Computed values

LDA gives the Sb_{Te} defect in Sn2S2SeTe in P3m1, No. 156 (under -2% of biaxial strain in the (0001) plane (on the ordered crystal's own axes), 1 in 4) a DOS within ~0.4 eV of EF of 0.284 states/eV per atom.
GGA-PBE predicts that the V_{Te}^0 defect (site 3 of 3) in WMoSTe3 in P3m1, No. 156 (24-atom cell, from the pure elements) (remark: doubtful: it includes the strain energy of another functional's geometry) has a formation energy of 2.09 eV.
GGA-PBEsol gives the (11-20) surface of Al2O3 in R-3 (4.8 Å film) a surface energy γ of 1.63 J/m^2. Measurements on Al2O3 (phase not stated) find a mean surface energy of 0.905 J/m² (face).
HSE06@PBE predicts that a sheet of ZrSSe in P3m1 (5 layers) (remark: doubtful: the k-mesh, or the interpolation on it, may be too coarse) has an ionization potential (IP) of 5.98 eV.
GGA-PBEsol gives a (11-20)-oriented rhombohedral sodium niobate surface in R3c, No. 161 (8.2 Å film) an ionization potential (IP) of 7.16 eV.
r²SCAN predicts that B2 ScAg in Pm-3m, No. 221 has a unit cell dimension a of 3.419 Å. When it is measured, a = 3.412 Å (diffraction).
GGA-PBE predicts that a (100)-oriented Cu2Zn surface in C2/m, No. 12 (15.7 Å film) has a surface energy γ of 1.32 J/m^2.
GFN1-xTB (tight binding) predicts that the O_{i}^0 defect in Si3C in P-4m2, No. 115 (32-atom cell) has a DOS within ~0.4 eV of EF of 0.122 states/eV per atom.
MACE-MPA-0 (machine-learned potential) predicts that Al4B2O in Cm, No. 8 has a volume of 14.7 A^3/atom.
MEAM (force field) predicts that Al6CoNi2 in P-31m has a volume of 14.2 A^3/atom.
PBE+D3(BJ) gives the P_{Se} defect in t-selenium (5.56% P) a theoretical energy of the lowest unoccupied state relative to the highest occupied state of 0.000 eV.
HSE06@PBE gives a (11-20)-oriented InGaP2 surface in P3m1, No. 156 (4.0 Å film) a theoretical lowest direct band-gap energy E_dir of 2.684 eV. Measurements on bulk InGaP2 (alloy, F-43m) find a band gap of 1.9 eV (295 K).
AM05+U gives the Cl_{O} defect (next to 1 Se and 1 V) in VSeO4 in P21/c, No. 14 (6.25% Cl) a M_tot per cell of 5 μ_B and a maximum spin magnetic moment on a single atom of 1.460 μ_B.
PET-OMat-S (machine-learned potential) gives the Al_{Zn} defect in Mg2ZnO3 in P2/m, No. 10 (1 in 8) a substitutional energy of -1.94 eV.
LAK gives CsRbO6Cl2 in R3m, No. 160 (remark: doubtful: it includes the strain energy of another functional's geometry) a heat of formation of -0.87 eV per atom.
GGA-PBE predicts that a (001)-oriented BaSn surface in Cmcm, No. 63 (9.4 Å film) has a theoretical bandgap energy of 0.00 eV.